Computed values

compound & symmetry & system & functional & ionisation energy [eV] & experimental value \\
\hline
GeAsSe & - & nanosheet & PBEsol & 5.7 & - \\
ZnTe & F-43m & (110) surface, 4.3 Å film & rev-vdW-DF2 & 5.5 & ionisation energy = 5.76 eV ((110) face) \\
rhombohedral In$_{2}$O$_{3}$ & - & (0001) face, film 7.4 angstroms in thickness & LDA & 7.1 & In2O3 (Ia-3): ionisation energy = 8.15 eV \\
GaS & No. 166 & nanosheet, thickness of 3 layers & r2SCAN+D3(BJ) & 6.0 & GaS (P63/mmc): ionisation energy = 6.5 eV \\